First-principles data

MgCdGe$_2$O$_4$ (space group P4mm, no. 99) by HSE06 → calculated energy gap 1.41 eV
Pd2SeS3 (space group Pc), +1.6% biaxial strain in the (001) plane by rev-vdW-DF2 → calculated energy gap 0.00 eV
wurtzite ZnS (space group P63mc), +1.6% uniaxial strain along [11-20] by HSE06@PBE → calculated energy gap 3.40 eV [experiment: unstrained ZnS (2H, P63mc): band gap 3.91 eV (2 K, gap at Gamma)]
BaPbZr2O6 (space group Pmm2), -1.5% biaxial strain in the (100) plane by PBE → calculated energy gap 3.31 eV
TiRu (space group Pm-3m), on the lattice of ScRu by revTPSS → calculated energy gap 0.00 eV [experiment: unstrained TiRu (B2, Pm-3m): band gap 0 eV (a metal, no gap)]
BePbN$_2$ (space group P$\bar{6}$m2, no. 187), constrained to the BeGeN$_2$ lattice by PBE+D3(BJ) → calculated energy gap 0.00 eV
GaAlAs2 (space group P3m1), P3m1 order with 17% unlike pairs by PBE0 → calculated energy gap 2.39 eV
ordered NiGa$_{0.5}$Al$_{0.5}$ (space group P4/mmm, no. 123) by SCAN → calculated energy gap 0.00 eV
CuGaO$_2$ (space group Cmmm, no. 65), relaxed from Cmmm structure 1 by r2SCAN+D3(BJ) → calculated energy gap 0.00 eV [experiment: CuGaO2 (delafossite): optical gap 3.6 eV (direct absorption edge)]
B3 AlP by PBE0 → calculated energy gap 3.12 eV [experiment: band gap 2.45 eV (zincblende, 298 K, indirect)]
C$_5$Si (space group P3m1, no. 156), (0001)-plane biaxial strain: +1.5%, cell clamped out of plane by PBE0 → calculated energy gap 3.13 eV
ordered In$_{0.5}$Ga$_{0.5}$N (space group P3m1, no. 156), +1.5% uniaxial strain parallel to [1$\bar{1}$00] by HSE06@PBE → calculated energy gap 1.29 eV [experiment: In0.5Ga0.5N (alloy, wurtzite, P63mc): band gap 1.75 eV (film, 295 K, optical absorption)]
B$_2$SbAs (space group P$\bar{4}$m2, no. 115) by PBE → calculated energy gap 0.84 eV
zinc-blende CdTe (space group F-43m), at 4 GPa by GLLB-SC → calculated energy gap 1.76 eV [experiment: CdTe (β, F-43m) at ambient pressure: band gap 1.44 eV (300 K)]
WS$_2$, two-dimensional crystal by LDA → calculated energy gap 1.93 eV
BaPbLaPO$_6$ (space group F$\bar{4}$3m, no. 216) by AM05 → calculated energy gap 2.83 eV
MgZnO2 (space group P3m1), -3% uniaxial strain along [0001] by HSE06@PBE → calculated energy gap 3.53 eV [experiment: Mg0.5Zn0.5O (alloy): band gap 4.5 eV (film)]
GaAlBN$_3$ (space group P3m1, no. 156), pressurized to 12 GPa by HSE06@PBE → calculated energy gap 4.13 eV
cubic PbTiO$_3$ by PBE+U → calculated energy gap 2.06 eV
HgCdSTe (space group P3m1, no. 156), uniaxial strain ∥ [11$\bar{2}$0]: +1.5%, transverse dimensions constant by HSE03 (remark: doubtful: the gap is so narrow that the bands may be crossed or inverted) → calculated energy gap 0.13 eV
SnPbCd2Zn4Te8 (space group Pm), -1.2% biaxial strain in the (010) plane by r2SCAN → calculated energy gap 1.11 eV
In$_2$GaAlO$_6$ (space group Cm, no. 8), -1% (001) biaxial strain by r2SCAN → calculated energy gap 2.06 eV
KTe$_2$O$_6$ (space group Fd$\bar{3}$m, no. 227) by r2SCAN → calculated energy gap 0.00 eV
CaSrZr$_2$O$_6$ (space group Pmm2, no. 25) by PBE0+D3(BJ) → calculated energy gap 5.68 eV